Calculated properties

O3-NaScO2 [R-3m, rhombohedral]; r2SCAN, at 300 K with vibrations; vibrationally corrected r²SCAN volume at 300 K 11.84 Å3/atom; vs expt.: volume = 11.77 Å³/atom (diffraction)